| Formula | Symmetry | System | Functional | Result | experimental value |
|---|---|---|---|---|---|
| InGaAl₄N₆ | P3m1 | neutral vacancy on the Al sublattice (site 3 of 4), 36-atom cell, μ_i = μ_i(pure element) | PET-OMat-S (machine-learned potential) | defect formation energy 8.72 eV | - |
| alpha-Ti | - | (0001)-oriented surface, thickness t = 6.9 Å | PET-OMAD-S (machine-learned potential) | surface energy 1.97 J/m² | Ti (P63/mmc): mean surface energy 1.7 J/m² |
| TlAs | F4̄3m | (110)-oriented surface, thickness t = 11.2 Å | DFT-PBE | mean distance to the nearest neighbour 2.728 Å; distance between the film's outermost nuclei 9.466 Å; shortest distance between two atoms 2.710 Å | - |
| In₃Ga₂As₃Sb₂ | R3m | - | DFT-r2SCAN | calculated band gap 0.00 eV | - |
| ZrN | P6₃/mmc | C replacing N, 25% C-doped | DFT-PBE | density of states within about 0.4 eV of the Fermi level 0.280 states/eV per atom | - |
| Sn₂PbSi | P2₁/m | (010)-oriented surface, thickness t = 6.7 Å | DFT-PBEsol | density of states within about 0.2 eV of the Fermi level 0.353 states/eV per atom | - |
| Al₄Te₂SeS | Pm | at a (100) biaxial strain of +0.5%, indices referred to the ordered structure's axes | HSE06@PBE | calculated widest gap near the Fermi level 2.109 eV; calculated gap between filled and empty levels 2.109 eV | - |
| monoclinic GeP | C2/m | atomically thin sheet, layer count 1 | PBE0@PBE | calculated band gap 3.07 eV | bulk GeP (C2/m): band gap 0.9 eV |